B2 RuAl (Pm-3m), -1.2% biaxial strain in the (001) plane | DFT (PBEsol) | volume: 13 Å³ per atom [measured: unstrained RuAl (Pm-3m): volume 13.39 Å³/atom (diffraction)]
AuPAsBr (R3m) | PBE+D3(BJ) | energy of formation: 0.1 eV per atom
rhombohedral Ta2Nb2C3Si (R3m, No. 160) | DFT (LDA) | volume: 12 Å³ per atom
trigonal Si2GeSn (P3m1, No. 156), +2.4% biaxial strain parallel to (11-20) | rSCAN | density of states within about 0.2 eV of the Fermi level: 0.184 states/eV per atom
NbSeTe, sheet, on the lattice of MoSeTe | DFT (PBE) | computed band gap: 0.0 eV
trigonal Al3B5As8 (P3m1, No. 156) | r²SCAN+D3(BJ) | computed band gap: 0.0 eV
MnFe2Sn (P4/mmm), on the lattice of MnFe2Al | DFT (LDA) | density of states within about 0.4 eV of the Fermi level: 1.020 states/eV per atom | spin polarisation near the Fermi level: 19.78 % | largest spin moment on one atom: 2.459 μB
TiO2 (titania), nanosheet | DFT (PBE) | computed smallest direct gap: 3.055 eV
Rh5B4 (P63/mmc), -0.5% uniaxial strain along [11-20] | DFT (r2SCAN) | energy relative to the unstrained cell: 0.173 meV/atom | uniaxial stress, positive in tension: -1.008 GPa
α-nickel monosulfide (P63/mmc, No. 194), -1.2% biaxial strain parallel to (11-20) | DFT (PBEsol) | strain normal to the (11-20) plane: 1.609 %
orthorhombic Ta2O5 (tantala) (Pmm2, No. 25), uniaxial [010] strain of -3.6% | HSEsol | computed smallest direct gap: 4.084 eV [measured: unstrained Ta2O5 (Amm2): band gap 4.0 eV (powder, diffuse reflectance)]
rhombohedral intermetallic InGa (R-3m, No. 166) | DFT (PBEsol) (remark: doubtful) | density of states within about 0.2 eV of the Fermi level: 0.364 states/eV per atom
rhombohedral Al2TeSe (R3m, No. 160) | revTPSS | computed smallest direct gap: 1.591 eV
monoclinic SnGe3Si2N8 (Pm, No. 6), shear strain of +4.5% between the [001] and [010] directions | hybrid DFT (HSE06) | computed band gap: 3.7 eV
cubic intermetallic Ta3Ag (Pm-3m, No. 221) | DFT (PBEsol) (remark: without LO-TO splitting) | top optical phonon: 194 cm⁻¹
As4S3Se3, nanosheet, biaxial in-plane strain ε = +2% | DFT (PBE) (remark: doubtful) | electron affinity: 4.6 eV